- OsNaO3 in Fd-3m: DFT-r2SCAN calculated Eg 0.5 eV; vs lab value: OsNaO3 (Pnma): band gap 0.1 eV (extrapolated to 0 K, by optical conductivity)